Computed values

Compound; Space group; Case; Theory; Remark; Result; measured
triclinic Na2InSbIBr5; P1, #1; -; GGA-PBEsol; -; static εr 20; -
cubic BaSrGe; F-43m, #216; -; GGA-PBEsol; -; "polycrystalline longitudinal sound velocity 3.119 km/s; vt (polycrystal) 1.702 km/s; Debye temperature from elastic wave velocities 166.8 K"; -
monoclinic indium sulphide; C2/m, #12; +3% biaxial strain in the (001) plane; HSE; -; calculated electronic band gap 1.8 eV; unstrained In2S3 (I41/amd): band gap = 2.12 eV (powder, optical characterisation)
InGa2B2As5; R3m; -; HISS+SOC; -; volume per atom 20 A^3/atom; -
AgCuF6; R-3; +1.2% biaxial strain in the (11-20) plane; PBEsol+U; doubtful: a missing or small moment may come from starting with too little spin, or none; calculated electronic band gap 0.0 eV; -
trigonal CsInBiH; P3m1, #156; -; PET-MAD-S 1.6 (machine-learned potential); -; "C44 12.86 GPa; isotropic Poisson ratio (VRH) 0.254; polycrystalline longitudinal sound velocity 2.565 km/s; vt (polycrystal) 1.474 km/s; Debye temperature from elastic wave velocities 151.7 K"; -
Pb2Ge2STe3; R3m; +3.6% biaxial strain in the (0001) plane, other dimensions held; DFT-LDA; -; "ΔE vs. the undeformed cell 24.02 meV per atom; average in-plane stress (tensile positive) 3.648 GPa"; -
orthorhombic Cu2HgSiSe2S2; Fmm2, #42; -; GGA-PBEsol; -; "vt (polycrystal) 2.139 km/s; Debye temperature from elastic wave velocities 261.9 K"; -
cubic Cs2NaInH6; Fm-3m, #225; -; r2SCAN+D3(BJ); without LO-TO splitting; maximum zone-center phonon frequency (no LO-TO splitting) 1362 cm^-1; -
B19 WIr; Pmma; -; RPA@r2SCAN; -; formation energy from the elements -0.3 eV/atom; -
rhombohedral In2Al3P4Sb; R3m, #160; +1% biaxial strain in the (11-20) plane; GGA-PBEsol; -; min. optical phonon freq. at Γ (imag. as negative) 40.44 cm^-1; -
Mg2ZnBN3; P63/mmc; -; r²SCAN; -; "average κL at room temperature 31.61 W/m-K; lattice thermal conductivity κ⊥ (normal to c) at room temperature 38.97 W/m-K; lattice thermal conductivity in the c direction at room temperature 16.88 W/m-K; mean phonon thermal conductivity κph at room temperature, excluding phonon-isotope scattering 34.44 W/m-K"; -
trigonal NaIrS2; P-3m1, #164; -; r²SCAN; -; volume per atom 18 A^3/atom; -
monoclinic Mg2NiN2; C2/m, #12; +1.5% biaxial strain in the (001) plane; vdW-DF-cx; doubtful: it relaxed to a cell whose proportions differ from the given one's by over 8%; "ΔE vs. the undeformed cell 4.020 meV per atom; average in-plane stress (tensile positive) 3.565 GPa"; -
orthorhombic KCuS; Cmcm, #63; -; GGA-PBEsol; -; effective mass of electrons 0.51 m_e; -
trigonal La2PdAl6; P-3m1, #164; -; r²SCAN; -; "D_calc 4.862 g/cm3; mean nearest-neighbour (NN) spacing 2.723 angstrom; unit-cell parameter a 6.057 angstrom; unit-cell parameter c 5.871 angstrom; mean bond length between the La site and its 18 nearest neighbours 3.458 angstrom"; -